Simulation summary

Crystal & Symmetry & Case & Functional & Remark & Result & measured \\
\hline
In2GaAlN4 & P3m1 & P3m1 order with 30% unlike pairs & PBE+D3(BJ) & doubtful: it includes the strain energy of another functional's geometry & formation enthalpy -0.4 eV atom⁻¹ & - \\
GaInS$_{2}$ & P4/mmm, No. 123 & - & GGA-PBEsol & - & V/N 20 Å³/atom & - \\
GeMg$_{2}$O$_{6}$Sn & Cm, No. 8 & biaxially strained by -0.5% in the (100) plane & rigid-ion Morse (force field) & - & V/N 12 Å³/atom & - \\
Al4Se3S & P3m1 & - & PBE+D3(BJ) & - & hole conductivity effective mass (directional harmonic mean) 0.466 m0; VRH shear modulus G 18.70 GPa; aggregate Young's modulus Y (VRH) 46.84 GPa; single-crystal elastic constant C11 96.87 GPa; single-crystal elastic constant C12 25.85 GPa & - \\
ZrTiBi2Br2 & - & sheet & GGA-PBE & - & work function 4.4 eV & - \\
AlB2-type tantalum diboride & P6/mmm, No. 191 & - & MACE-MPA-0 (machine-learned potential) & without LO-TO splitting & highest optical phonon frequency at Γ 740 cm^-1 & - \\
O$_{9}$Ru$_{2}$SnSr$_{3}$ & Cmmm, No. 65 & biaxially strained by +0.75% in the (001) plane & MACE-MPA-0 (machine-learned potential) & - & V/N 13 Å³/atom & - \\
alpha-Si3N4 & P31c & +2% biaxial strain in the (0001) plane, other dimensions held & HSE06@PBE & - & theoretical band gap 5.8 eV & unstrained Si3N4 (P31c): optical gap 5.6 eV (powder, diffuse reflectance edge) \\
Cd$_{2}$HgS$_{2}$Se & P3m1, No. 156 & - & GGA-PBE & without LO-TO splitting & highest optical phonon frequency at Γ 272 cm^-1 & - \\
KNb$_{2}$O$_{6}$Rb & P4/mmm, No. 123 & - & GGA-PBEsol & - & VRH shear modulus G 121.0 GPa; aggregate Young's modulus Y (VRH) 299.3 GPa; single-crystal elastic constant C11 343.4 GPa; single-crystal elastic constant C12 143.9 GPa; single-crystal elastic constant C13 79.85 GPa & - \\
Ti4PtSi3 & Pm & -3% uniaxial strain along [001] & GGA-PBE & - & V/N 16 Å³/atom & - \\
AsCu$_{3}$S$_{3}$ & R3c, No. 161 & - & GGA-PBEsol & - & V/N 17 Å³/atom & - \\
O$_{5}$SiZn$_{3}$ & P4/nmm, No. 129 & - & GGA-PBE & doubtful & hole conductivity effective mass (directional harmonic mean) 1.469 m0 & - \\
W2MoGe3Si3 & Cm & -0.75% uniaxial strain along [001] & GGA-PBEsol & - & lattice constant a 7.994 angstrom; b-axis lattice constant 4.606 angstrom; c-axis lattice parameter 7.923 angstrom; density ρ 10.05 g/cm^3; average nearest-neighbor distance ⟨d$_{NN}$⟩ 2.604 angstrom; shortest bond length from W to its first coordination sphere 2.580 angstrom & - \\
C$_{8}$Cr$_{3}$MnV$_{2}$ & Pmm2, No. 25 & - & GGA-PBE & - & formation enthalpy 0.4 eV atom⁻¹ & - \\
Cu2PdAuCe4 & No. 47 & pressurized to 1 GPa & GGA-PBE & - & distance from palladium to the furthest atom in its first coordination sphere 3.204 angstrom; relative volume change -1.587 % & - \\